Simulation summary

Measurements on La2O3 (Ia-3) find a volume of 18.62 Å³/atom (diffraction). With PBE+D3(BJ), we obtain for hexagonal La2O3 a volume of 16.3 A^3/atom.
With r2SCAN, we obtain for orthorhombic Ga2Al3Sb5 (Imm2) (under biaxial strain of -1.5% in the (100) plane) a volume of 28.7 A^3/atom.
With PBEsol, we obtain for Ga5AsSb4 (I-4m2) (+2% biaxial strain in the (110) plane) a volume of 28.5 A^3/atom.
In the lab, CuScO2 (R-3m) shows a volume of 12.75 Å³/atom (diffraction). Calculations on delafossite CuScO2 (R-3m) with r²SCAN+SOC yield a volume of 12.7 A^3/atom.